r2SCAN gives MoCrAl₂B₂ (space group Amm2) a magnetic moment of 0.00 μB per atom. r2SCAN gives PaSiSe (space group P4/nmm) (remark: the magnetic order is undecided) a magnetic moment of 0.00 μB per atom. PBE gives BaLa₃Sn₂ (space group P4/nmm) a magnetic moment of 0.05 μB per atom. r2SCAN gives Ba₂FeNbO₆ (space group Fm3̄m) a magnetic moment of 0.00 μB per atom. r2SCAN gives Pd2Pt3Ga (space group P63/mcm) a magnetic moment of 0.00 μB per atom. r2SCAN gives TbIr2Si2 (space group I4/mmm) (remark: 4f moments left out) a magnetic moment of 0.00 μB per atom. r2SCAN gives LiCuNb₂S₄ (space group R3̄m) a magnetic moment of 0.00 μB per atom. r²SCAN+rVV10 predicts that SbIO₆ (space group R3̄) has a magnetic moment of 0.00 μB per atom. r2SCAN gives inverse Heusler Fe₂CoGe a magnetic moment of 1.46 μB per atom. In experiments on Fe2CoGe (F-43m), the saturation moment per atom is 1.25 μB (polycrystal, 5 K, SQUID magnetometry at 5 T). PBE gives BaMg₂Si₂ (space group I4/mmm) a magnetic moment of 0.00 μB per atom. r2SCAN gives Mg₄Cu₃Sb₄ (space group P4̄3m) a magnetic moment of 0.00 μB per atom. r2SCAN gives IrGaSn (space group P4/nmm) a magnetic moment of 0.00 μB per atom. vdW-DF-cx gives CsIF₆ (space group R3̄) a magnetic moment of 0.00 μB per atom. PBE gives Li₂PbSn (space group Fm3̄m) a magnetic moment of 0.00 μB per atom. r2SCAN predicts that NbRuAs (space group P-62m) has a magnetic moment of 0.15 μB per atom. PBE predicts that IrCu₄Ga (space group Cmmm) has a magnetic moment of 0.00 μB per atom. r2SCAN gives Ag2HgO2 (space group P43212) a magnetic moment of 0.00 μB per atom. HSE06+D3 gives KLiZnO₂ (space group C2/m) a magnetic moment of 0.00 μB per atom. r2SCAN gives TiNb4Ge3 (space group I4/mcm) a magnetic moment of 0.00 μB per atom. r2SCAN gives Rb₂Pd₃S₄ (space group Fmmm) a magnetic moment of 0.00 μB per atom. r2SCAN predicts that MgTa2Pt2Sn (space group P-4m2) has a magnetic moment of 0.00 μB per atom. r²SCAN+rVV10 predicts that Ag₉GaTeS₅ (space group P2₁3) has a magnetic moment of 0.00 μB per atom. r2SCAN gives Bi₂O₂S (space group Pnnm) a magnetic moment of 0.00 μB per atom. r2SCAN predicts that NiSi₂ (space group Fm3̄m) has a magnetic moment of 0.00 μB per atom. r²SCAN+D4 gives PtS2 (space group P21/c) a magnetic moment of 0.00 μB per atom. r2SCAN gives PrPd₂In (space group P6₃/mmc) (remark: 4f moments left out) a magnetic moment of 0.00 μB per atom. r2SCAN predicts that K₇LiSc₈Cl₁₆F₁₆ (space group C2) has a magnetic moment of 0.00 μB per atom. HSE06 gives TlBi (space group Pm3̄m) a magnetic moment of 0.00 μB per atom. r2SCAN predicts that NiPdAs (space group P-62m) has a magnetic moment of 0.00 μB per atom. r²SCAN+rVV10 gives YAgTe₂ (space group Pnma) a magnetic moment of 0.00 μB per atom. r2SCAN predicts that ZnTa₂O₆ (space group P3̄1m) has a magnetic moment of 0.00 μB per atom. PBE predicts that CsNbRh₅As₂ (space group P4/mmm) has a magnetic moment of 0.00 μB per atom.